formula, symmetry, system, functional, "calculated direct gap Eg,dir [eV]", experiment
ordered In₀.₅Ga₀.₅P, "P3m1, no. 156", "-2.25% (10-10) biaxial strain, out-of-plane dimension fixed", HSE06@PBE, 1.454, "unstrained In0.5Ga0.5P (alloy, F-43m): band gap 1.92 eV (298 K, totally disordered alloy, near 1:1 Ga:In)"
cadmium zinc sulfide CdZn₂S₃, "P3m1, no. 156", +3% strain applied along the [11-20] axis, HSE06@PBE, 2.303, -
cubic cesium tin bromide, "Pm-3m, no. 221", -, GW (G0W0 from PBE), 0.962, -
potassium sodium lithium selenide KNaLi₂Se₂, "P4mm, no. 99", +1% biaxial strain parallel to (001), PBE0@PBE, 3.716, -
argutite (germanium dioxide), -, -3% biaxial strain parallel to (001), GW (G0W0 from PBE), 3.510, "unstrained GeO2 (rutile, P42/mnm): band gap 4.68 eV"
4H-zinc sulfide, -, -1.6% biaxial strain parallel to (0001), HSE06@PBE, 3.218, "unstrained ZnS (4H, P63mc): band gap 3.85 eV"
indium gallium phosphide In₂GaP₃, "I-4m2, no. 119", -1% biaxial strain parallel to (110), HSE06@PBE, 1.623, -
barium aluminum zirconium oxide BaAl₂ZrO₆, "R32, no. 155", -, r2SCANh, 4.393, -
ordered Mg₀.₅Zn₀.₅O, "P3m1, no. 156", -, PBE0@PBE, 4.084, "Mg0.5Zn0.5O (alloy, P63mc): band gap 4.5 eV (film)"
ordered Ge₀.₂₅Si₀.₇₅, "P-4m2, no. 115", -, PBEsol, 0.523, -
ScAlO₃ (scandium aluminate), "R3c, no. 161", -, LAK, 5.500, -
GaAsP2Te6, P21, -, LDA, 0.257, -
ordered GaP₀.₅As₀.₅, "Cm, no. 8", -, GW (G0W0 from PBEsol), 1.594, "GaP0.5As0.5 (alloy, F-43m): smallest direct gap 2.04 eV (polycrystal, 1e+17 carriers per cm³, 300 K, electroreflectance)"
ordered Ga₀.₂Al₀.₈As, "Cm, no. 8", -2% strain applied along the [001] axis, mBJ, 2.458, -
scandium copper aluminum oxide ScCu₂AlO₄, "P-3m1, no. 164", -, HSE03, 3.394, -
yttrium scandium indium nitride YScInN₃, "P3m1, no. 156", -1.6% biaxial strain parallel to (10-10), r2SCAN, 2.393, -